Simulation summary

DFT (r2SCAN) predicts that U5N6S4 (I4/mmm, #139) (species: H2, start: crystal) has an energy given off on taking up H2 of 0.59 eV per molecule and a mass that the first step takes up as H2 of 0.22 %. r2SCAN with spin-orbit coupling predicts that TlS (C2, #5) has a spin splitting at the valence edge in r2SCAN of 2 meV, a Rashba coefficient of the valence edge in r2SCAN of 0.12 eV Å, a share of the valence edge's spins on one axis in r2SCAN of 90 %, an overall share of the valence edge's spins on one axis in r2SCAN of 90 % and a spin splitting at the conduction edge in r2SCAN of 119 meV. DFT (r2SCAN) gives Sr2GaRuO6 (P4/mcc, #124) a net magnetic moment of 0.00 μB per atom. DFT (r2SCAN) gives HgC2O2N2 (Cmce) a net magnetic moment of 0.00 μB per atom. DFT (r2SCAN) predicts that rhodarsenide (Rh2As) has a formation energy of -0.42 eV per atom. DFT (PBE) predicts that D022-TiGa3 (I4/mmm) has a density of 6.70 g/cm³, an energy above competing phases of -41 meV/atom, a cohesive energy of 3.66 eV/atom and a states at Fermi level of 0.37 per eV per atom. r2SCAN+rVV10 predicts that Cu2ZnS2 (I-42d, #122) has a net magnetic moment of 0.00 μB per atom. r2SCAN+rVV10 predicts that LiSrLaF6 (P3) has a formation energy of -4.12 eV per atom. r2SCAN+rVV10 predicts that Ca3Al2Ir2O12 (P1, #1) has a net magnetic moment of 0.00 μB per atom. r2SCAN+rVV10 gives KBrO3 (R3m, #160) a calculated least direct gap of 4.02 eV. DFT (r2SCAN) predicts that SrNiRuB2 (P4/nmm) (remark: the magnetic order is undecided) has a largest atomic moment of 0.17 μB, a magnetisation of 0.04 T, a size of the spin polarisation at Fermi level of 15 % and a lead of parallel spins over the best other order of 0.0 meV per magnetic atom. hybrid DFT (HSE06) predicts that rhombohedral perovskite LaAlO3 has a calculated band gap of 5.32 eV. As measured, it has a band gap of 5.6 eV (single crystal, optical measurement). DFT (PBE) predicts that Ti2OsIrCu (I4mm, #107) has a density of 12.46 g/cm³, a cohesive energy of 6.51 eV/atom and a states at Fermi level of 0.17 per eV per atom. r2SCANh predicts that ThHfN2H2 (I-42d, #122) has a net magnetic moment of 0.00 μB per atom. DFT (r2SCAN) predicts that LiCoO2 (C2/m, #12) has a net magnetic moment of 0.00 μB per atom. r2SCAN+D4 gives Ta2Nb3Te10 (P-3m1) a formation energy of -0.48 eV per atom. DD-r2SCANH with spin-orbit coupling predicts that ZnTh2TiP2N8 (C2, #5) has an excess of the least direct gap over the band gap by DD-r2SCANH of 0.05 eV. DFT (PBE) predicts that Cs3BiCl6 (P21/c, #14) has a density of 3.32 g/cm³, an energy above competing phases of 8 meV/atom and a cohesive energy of 3.02 eV/atom. Measurements on Cs3BiCl6 (C2/c) find a density of 3.64 g/cm³ (298 K). hybrid DFT (HSE06) predicts that Cs2NaAgCl6 (I4/mmm, #139) has a calculated band gap of 0.93 eV. r2SCAN+rVV10 gives Bi2Ge7Te10 (Cm, #8) a net magnetic moment of 0.00 μB per atom. DFT (r2SCAN) gives Mn2TiWO6 (R3, #146) a volume of 10.9 Å³ per atom. DFT (r2SCAN) predicts that Hf5Pt3C (P63/mcm, #193) has a net magnetic moment of 0.00 μB per atom. r2SCAN+rVV10 gives Cs2Cu2HfTe4 (C222, #21) a bulk modulus of 27 GPa. DFT (r2SCAN) predicts that Sc3HgN (Pm-3m, #221) has a formation energy of -1.24 eV per atom.